Calculated properties

## Co<sub>2</sub>NiSi<sub>6</sub> [Immm], (1 0 0) surface plane, 5.7 Å thick film
PBE results
density of states within about 0.2 eV of the Fermi level: 0.493 states/eV per atom

## cotunnite-type CaH2 [Pnma]
PBEsol results
lattice constant a: 5.812 Å
lattice constant b: 3.534 Å
lattice constant c: 6.688 Å
measured: a = 5.995, b = 3.598, c = 6.806 Å (293 K, diffraction, on the paper's own axes)